Calculated properties

We ran MACE-MPA-0 (machine-learned potential) on Al4CO4 in Cmc21 (-0.5% uniaxial strain along [100]) and found that its volume is 12.6 Å³/atom. In the lab, unstrained Al4CO4 (Cmc21) shows a volume of 12.46 Å³/atom (diffraction).